{"formula": "GdSbO4", "sg": "P2/c, No. 13", "xc": "HISS", "largest single-site spin moment (m_max) [μ_B]": 6.924}
{"formula": "Rb2CaNiF6", "sg": "Fm-3m", "xc": "PBEsol", "largest single-site spin moment (m_max) [μ_B]": 1.686}
{"formula": "V2MnBr6", "sg": "C2/m", "xc": "PBEsol+SOC", "remark": "not the ground state", "largest single-site spin moment (m_max) [μ_B]": 4.421, "highest atom-resolved orbital moment m_L in absolute value [μ_B]": 0.010}
{"formula": "perovskite SmRhO3", "xc": "r2SCAN", "largest single-site spin moment (m_max) [μ_B]": 4.878}
{"formula": "VP2O7", "sg": "P1, No. 1", "xc": "LDA", "largest single-site spin moment (m_max) [μ_B]": 1.087}
{"formula": "K2VCl3F", "sg": "Immm, No. 71", "case": "(010) surface, 9.8 Å slab", "xc": "HSE06", "remark": "not the ground state", "largest single-site spin moment (m_max) [μ_B]": 2.421}
{"formula": "NiCN2", "sg": "Cmcm, No. 63", "xc": "HSE06", "largest single-site spin moment (m_max) [μ_B]": 1.612}
{"formula": "Sr2CoCuP2", "sg": "P-6m2, No. 187", "case": "(11-20) surface, 7.8 Å slab", "xc": "HSE06", "largest single-site spin moment (m_max) [μ_B]": 1.915}
{"formula": "calcium titanate-type MgAl2O4", "case": "Ta substituting for Al, 1-in-12 replacement", "xc": "r2SCAN", "remark": "doubtful", "largest single-site spin moment (m_max) [μ_B]": 0.867}
{"formula": "CrAsTe", "sg": "Pca21, No. 29", "case": "(100) surface, 12.6 Å slab", "xc": "HSE06", "largest single-site spin moment (m_max) [μ_B]": 3.334}
{"formula": "CoGeO3", "sg": "C2/c, No. 15", "experiment": "ordered moment 2.86 μB (single crystal, for Co, 3 K, single-crystal neutron diffraction)", "xc": "r2SCAN", "largest single-site spin moment (m_max) [μ_B]": 2.652}
{"formula": "Y2ZnMnO6", "sg": "C2/m", "xc": "PBEsol+SOC", "largest single-site spin moment (m_max) [μ_B]": 2.701, "highest atom-resolved orbital moment m_L in absolute value [μ_B]": 0.022}
{"formula": "Zn3Mo2O9", "sg": "P21/m, No. 11", "case": "Ir substituting for Zn (site 2 of 3), 1-in-6 replacement", "xc": "r2SCAN", "remark": "doubtful: two programs disagree under PBEsol", "largest single-site spin moment (m_max) [μ_B]": 0.752}
{"formula": "PbMnBr4", "sg": "P2/m", "case": "sheet, 1 layer", "xc": "LDA", "largest single-site spin moment (m_max) [μ_B]": 4.342}
{"formula": "CoNiZnGe", "sg": "F-43m, No. 216", "case": "(110) surface, 6.0 Å slab", "xc": "HSE06", "largest single-site spin moment (m_max) [μ_B]": 1.801}
{"formula": "Mg2VBr6", "sg": "C2/m, No. 12", "xc": "r2SCAN+D3(BJ)", "largest single-site spin moment (m_max) [μ_B]": 2.663}
{"formula": "YNiO3", "sg": "Pnma", "case": "(001) surface, 10.3 Å film", "xc": "HSE06", "largest single-site spin moment (m_max) [μ_B]": 1.067}
{"formula": "monoclinic EuI2", "xc": "HISS", "largest single-site spin moment (m_max) [μ_B]": 6.982}
{"formula": "CsNiI3", "sg": "P63/mmc", "case": "(10-10) surface, 6.8 Å film", "xc": "HSE06", "remark": "not the ground state", "largest single-site spin moment (m_max) [μ_B]": 1.569}
{"formula": "CsKMnCl4Br2", "sg": "I-4m2, No. 119", "xc": "r2SCAN", "largest single-site spin moment (m_max) [μ_B]": 3.122}
{"formula": "BaFe2B2O7", "sg": "R32, No. 155", "xc": "r2SCAN+rVV10", "remark": "not the ground state", "largest single-site spin moment (m_max) [μ_B]": 3.848}
{"formula": "Rb2NaCrCl6", "sg": "Fm-3m, No. 225", "xc": "BEEF-vdW", "largest single-site spin moment (m_max) [μ_B]": 2.839}
{"formula": "AgMnSe2", "sg": "P-3m1", "case": "(11-20) surface, 3.8 Å film", "xc": "HSE06", "largest single-site spin moment (m_max) [μ_B]": 4.232}
{"formula": "FeZrBr6", "sg": "C2/m, No. 12", "case": "S substituting for Br (site 2 of 2), 1-in-24 replacement", "xc": "r2SCAN+rVV10", "remark": "doubtful: the run may have ended in a false, metastable or unconverged electronic or spin state", "largest single-site spin moment (m_max) [μ_B]": 3.608}